Q: What does r2SCAN give for BaFeSO6 (P312, trigonal)?
A: The formation energy from the elements is -1.74 eV/atom.

Task: estimate the SCAN result for ordered SbGaS2.5Se0.5 (C2, monoclinic).
Answer: formation energy from the elements -0.41 eV/atom

Task: estimate the SevenNet-0+D3(BJ) (machine-learned potential) result for CdMnSe2 (R3m, rhombohedral) (remark: not the ground state).
Answer: formation energy from the elements -0.48 eV/atom

Q: What does HSE06 give for CoGe2 (I4/mmm)?
A: The formation energy from the elements is 0.42 eV/atom.

As measured, ZnAs2 (P21/c) has a formation enthalpy of -73.61 kJ/mol, or -0.2543 eV/atom (emf of a molten-salt cell).
Q: What does LDA give for ZnAs2 (Pa-3, cubic)?
A: The formation energy from the elements is 0.12 eV/atom.

Task: estimate the r2SCAN result for K7AgO4 (Imm2, orthorhombic).
Answer: formation energy from the elements -1.00 eV/atom

Q: What does HSE06 give for SrMoSe4 (I4_1/amd, tetragonal)?
A: The formation energy from the elements is -0.86 eV/atom.

Q: What does PBEsol give for CuIn3 (P3m1, trigonal)?
A: The formation energy from the elements is 0.10 eV/atom.

Task: estimate the PBEsol result for Fe2Pt2PdNi2 (C2/m, monoclinic).
Answer: formation energy from the elements -0.11 eV/atom

Q: What does PBEsol give for Rh2Pt7 (Fmmm, orthorhombic)?
A: The formation energy from the elements is -0.01 eV/atom.

Q: What does SCAN+rVV10 give for CuInSeS (P-4, tetragonal) (remark: doubtful: it includes the strain energy of another functional's geometry)?
A: The formation energy from the elements is -0.56 eV/atom.

Task: estimate the RPA@r2SCAN result for Zr2C (P-3m1, trigonal).
Answer: formation energy from the elements -0.68 eV/atom

Q: What does MACE-MPA-0 (machine-learned potential) give for TiNi6Ga (P4/mmm, tetragonal)?
A: The formation energy from the elements is -0.40 eV/atom.

Task: estimate the MACE-MPA-0 (machine-learned potential) result for MnNi14Sn (P4/mmm, tetragonal).
Answer: formation energy from the elements -0.05 eV/atom

Task: estimate the rSCAN result for Sr3TeS6 (C2/m, monoclinic) (remark: doubtful: it includes the strain energy of another functional's geometry).
Answer: formation energy from the elements -1.24 eV/atom

Q: What does rev-vdW-DF2 give for MoZrVS6 (P3m1, trigonal)?
A: The formation energy from the elements is -1.09 eV/atom.

Task: estimate the mBEEF result for Al2Ge2O7 (C2/c) (remark: doubtful: it includes the strain energy of another functional's geometry).
Answer: formation energy from the elements -2.56 eV/atom

Task: estimate the PET-OMAD-S (machine-learned potential) result for Mg4ZnTe5 (R3m).
Answer: formation energy from the elements -0.73 eV/atom

Task: estimate the r2SCAN result for Ca2HfSc3Ir4 (C222, orthorhombic).
Answer: formation energy from the elements -0.83 eV/atom

Task: estimate the PET-OMat-S (machine-learned potential) result for Rb2PbHfSe4 (P2/m, monoclinic).
Answer: formation energy from the elements -1.12 eV/atom

Task: estimate the r2SCAN result for HfV2C (Cmcm, orthorhombic).
Answer: formation energy from the elements -0.42 eV/atom

Task: estimate the HSE06 result for Zn2SnPbAs4 (Ama2, orthorhombic) (remark: doubtful: it includes the strain energy of another functional's geometry).
Answer: formation energy from the elements -0.17 eV/atom

Q: What does r2SCAN+SOC give for YHfGe (P4/nmm, tetragonal) (remark: doubtful: it includes the strain energy of another functional's geometry)?
A: The formation energy from the elements is -0.76 eV/atom.

Task: estimate the r2SCAN+SOC result for ordered BaPd2As1.5Sb0.5 (P-4m2, tetragonal).
Answer: formation energy from the elements -0.82 eV/atom